Benchmark for Mg2NdNi9 (R-3m)

Lattice constant a. Calculations give 4.878 Å with GGA-PBE. Measurements give 4.896 Å.

Lattice constant c. Calculations give 23.63 Å with GGA-PBE. Measurements give 23.842 Å.